{"formula": "SrMgSnSe4", "sg": "Fdd2", "xc": "HSEsol", "computed least direct gap [eV]": 2.83}
{"formula": "monoclinic K3Nb2AsSe11", "sg": "No. 9", "case": "on the r2SCAN+rVV10 structure", "xc": "G0W0 from r²SCAN, plus r²SCAN's shift by spin-orbit coupling", "computed least direct gap [eV]": 2.28}
{"formula": "zinc-blende GaP", "case": "on the r2SCAN structure", "xc": "DD-RSH-CAM with spin-orbit coupling", "computed least direct gap [eV]": 2.87, "expt.": "smallest direct gap 2.9 eV"}
{"formula": "orthorhombic Pd(IO3)2", "sg": "No. 61", "case": "on the r2SCAN+rVV10 structure", "xc": "an optimally tuned hybrid with spin-orbit coupling", "computed least direct gap [eV]": 3.52}
{"formula": "tremolite Ca2Mg5Si8O22(OH)2", "xc": "HSE06+D3", "computed least direct gap [eV]": 7.02}
{"formula": "rhombohedral AgAsSe2", "sg": "No. 166", "xc": "HSEsol", "computed least direct gap [eV]": 1.17, "expt.": "AgAsSe2 (rocksalt (B1), Fm-3m): band gap 0.9 eV"}
{"formula": "chalcopyrite MnGeAs2", "case": "on the r2SCAN structure", "xc": "B3LYP", "computed least direct gap [eV]": 2.14}
{"formula": "rhombohedral VCl3", "sg": "No. 148", "xc": "r²SCAN+D4", "computed least direct gap [eV]": 0.87, "expt.": "VCl3 (R-3): band gap 2.08 eV (film, 1 layer, 4.3 K, scanning tunnelling spectroscopy)"}
{"formula": "rock-salt CaS", "sg": "No. 225", "xc": "r²SCAN", "computed least direct gap [eV]": 3.63, "expt.": "smallest direct gap 5.3 eV"}
{"formula": "spinel CdIn2O4", "sg": "No. 227", "case": "on the r2SCAN structure", "xc": "G0W0 from PBE", "computed least direct gap [eV]": 2.48}
{"formula": "willemite (Zn2SiO4)", "xc": "vdW-DF3-opt2", "computed least direct gap [eV]": 2.80, "expt.": "band gap 5.4 eV (willemite)"}
{"formula": "cubic Tl3VS4", "sg": "No. 217", "case": "on the r2SCAN+rVV10 structure", "xc": "r²SCAN0", "computed least direct gap [eV]": 3.61, "expt.": "band gap 1.76 eV (cubic, photoconductivity)"}
{"formula": "cubic KTaO3", "case": "on the r2SCAN structure", "xc": "HSE06", "computed least direct gap [eV]": 4.23, "expt.": "smallest direct gap 4.15 eV (295 K, spectroscopic ellipsometry)"}
{"formula": "trigonal BiTeI", "sg": "No. 156", "xc": "r²SCAN", "computed least direct gap [eV]": 1.64, "expt.": "BiTeI (P-3m1): band gap 0.38 eV"}
{"formula": "rhombohedral Bi2Te3", "sg": "No. 166", "xc": "optB86b-vdW", "computed least direct gap [eV]": 0.34, "expt.": "smallest direct gap 0.18 eV"}
{"formula": "h-YMnO3", "sg": "No. 185", "case": "on the r2SCAN+U structure", "xc": "HSE06", "computed least direct gap [eV]": 2.59, "expt.": "optical gap 1.28 eV (hexagonal, single crystal, 298 K, absorption edge)"}
{"formula": "gadolinium gallium garnet (Gd3Ga5O12)", "case": "on the r2SCAN structure", "xc": "B3LYP", "computed least direct gap [eV]": 5.51, "expt.": "band gap 5.66 eV (single crystal, spectroscopic ellipsometry and transmittance)"}
{"formula": "monazite-type SrCrO4", "case": "on the r2SCAN structure", "xc": "r²SCAN0", "computed least direct gap [eV]": 5.30}
{"formula": "chalcopyrite CuGaSe2", "xc": "HSEsol", "computed least direct gap [eV]": 1.39, "expt.": "band gap 1.67 eV (chalcopyrite, direct)"}
{"formula": "orthorhombic SrB4O7", "sg": "No. 31", "xc": "HSE06+D3", "computed least direct gap [eV]": 9.69}
{"formula": "LuFeO3 orthoferrite", "xc": "HSE06+D3", "computed least direct gap [eV]": 3.69, "expt.": "optical gap 2.06 eV (taking the gap as direct, at an unstated temperature, from a Tauc plot of absorbance, on a powder)"}
{"formula": "triclinic K2Mo2O7", "sg": "No. 2", "xc": "r²SCAN0", "computed least direct gap [eV]": 6.09}
{"formula": "BaLa2In2Se7", "sg": "Pbam", "case": "on the r2SCAN+rVV10 structure", "xc": "HSE06", "computed least direct gap [eV]": 1.54}
{"formula": "monoclinic SrMgF4", "sg": "No. 4", "xc": "PBEsol", "computed least direct gap [eV]": 6.75}